First-principles data

With hybrid DFT (HSE06), we obtain for Co2PdNi6 (C2/m) (remark: doubtful: the cell isn't fully relaxed) an electronic density of states near the Fermi level (within about 0.2 eV) of 0.343 states/eV per atom, a spin polarization around the Fermi energy of -33.87 % and a largest local magnetic moment (spin contribution) of 2.338 μB.
Calculations on HfTiMo2O10 (P-1) (+2.4% uniaxial strain along [001], other dimensions held) with hybrid DFT (HSE06) yield a calculated Eg of 3.7 eV.
Calculations on SrCa2N2 (P-3m1) with WC yield an incompressibility of 71 GPa.
In the lab, Ta2O5 (Amm2) shows a band gap of 4.0 eV (powder, diffuse reflectance). With DFT (LDA), we obtain for tantalum pentoxide (Cmmm) a calculated lowest direct bandgap of 2.721 eV.
With DFT-PBEsol, we obtain for PbMgSSe (R-3m) (R3m order with 12% unlike pairs) a calculated Eg of 0.0 eV.
With DFT (r2SCAN), we obtain for InB2Al4N7 (R3m) an electron band mass of 0.63 m_e.
With DFT-PBEsol, we obtain for Mn4IrRhSi2 (P-4m2) a crystallographic density Dx of 9.975 g/cc, a ⟨dNN⟩ of 2.486 angstrom, an a of 4.066 angstrom, a unit-cell parameter c of 5.751 angstrom and a ⟨d⟩ from the Mn site to its 8 NNs of 2.490 angstrom.
With WC, we obtain for Mo2Ag2NiAl3 (P4mm) an electronic density of states near the Fermi level (within about 0.2 eV) of 0.753 states/eV per atom, a spin polarization around the Fermi energy of -12.43 % and a largest local magnetic moment (spin contribution) of 0.544 μB.